First-principles data

formula  space group  case  measured  theory  remark  result
Cd2SO  P4/mmm, #123  +1% biaxial strain in the (110) plane  -  DFT (PBE)  doubtful: the gap is so narrow that the bands may be crossed or inverted  calculated smallest direct gap 0.760 eV
PdCu3InBi  P-6m2, #187  at 8 GPa  -  DFT (PBE)  -  volume 16.3 Å³ per atom
WSSe  -  free-standing 2D crystal, +1.5% biaxial strain in its plane  -  HSE06 hybrid DFT  doubtful  ionization potential 6.20 eV
RuBr3  P63/mcm, #193  -1.2% biaxial strain in the (0001) plane  unstrained RuBr3 (P63/mcm): volume 26.69 Å³/atom (293 K, diffraction)  PBE+D3(BJ)  -  volume 25.4 Å³ per atom
CuTaS3  Pnma, #62  -  optical gap 1.0 eV (roughly, at an unstated temperature, by diffuse reflectance, on a powder)  PBE0  doubtful: the step to a band edge, which was taken from another method's bands, may not hold here  calculated band gap 1.64 eV
AlMn  P4/mmm, #123  -  -  r2SCAN meta-GGA  not the ground state; doubtful: it relaxed to a cell whose proportions differ from the given one's by over 8%  volume 14.2 Å³ per atom
spinel Y2CdS4  Fd-3m, #227  +1.5% biaxial strain in the (001) plane  -  PBE0  -  calculated smallest direct gap 2.820 eV
Be  P63/mmc  at 8 GPa  -  PET-OMAD-S (machine-learned potential)  -  lowest optical phonon at the zone centre (negative if imaginary) 482.5 cm⁻¹
ferroelectric LiTaO3  R3c, #161  -  formation enthalpy -1416 kJ/mol, or -2.935 eV/atom (rhombohedral, powder, 298 K, oxide melt solution calorimetry with thermochemical cycle)  DFT (PBE)  -  formation energy -2.73 eV per atom
Li2BiAsCl12  P-1  -  -  DFT (PBE)  -  formation energy -0.78 eV per atom
BiVSe4  P-6m2, #187  +1.5% biaxial strain in the (0001) plane  -  LAK  -  net magnetic moment 0.18 μB per atom
GeSi2N4  Pm, #6  -  -  DFT (PBEsol)  -  calculated smallest direct gap 3.695 eV
B4N3As  P-6m2, #187  -  -  SevenNet-l3i5+D3(BJ) (machine-learned potential)  doubtful: it relaxed to a cell whose proportions differ from the given one's by over 8%  volume 9.7 Å³ per atom
LiPO3  R3m, #160  -  -  PBE+D3  -  calculated smallest direct gap 2.993 eV
Ga2AlBN4  Pm  -3% biaxial strain in the (001) plane, other dimensions held  -  DFT (PBEsol)  -  energy relative to the unstrained cell 30.30 meV/atom; mean in-plane stress, positive in tension -17.64 GPa
TiSiC2  P3m1, #156  -  -  optB88-vdW  doubtful: it includes the strain energy of another functional's geometry  formation energy -0.26 eV per atom